| crystal | space group | method | bulk modulus K [GPa] | expt. |
|---|---|---|---|---|
| Mo | - | DFT-r2SCAN | 273 | bulk modulus 262.6 GPa (298 K, ultrasonic pulse superposition) |
| Ni₅SiB | P4/mmm, no. 123 | DFT-r2SCAN | 243 | - |
| Ba8Ca8Mo7SeF56 | P1 | r²SCAN+U | 49 | - |
| MgZr₄N₅ | C2/m, no. 12 | DFT-r2SCAN | 238 | - |
| TlIn₂₆P₂₇ | F4̄3m, no. 216 | r²SCAN+rVV10 | 70 | - |
| ZrTiAl | P6₃/mmc, no. 194 | r²SCAN+rVV10 | 114 | - |
| Au₂TlBi₂ | C2/m, no. 12 | r²SCAN+rVV10 | 55 | - |
| Ag2Au2Zn | C2/c | DFT-r2SCAN | 122 | - |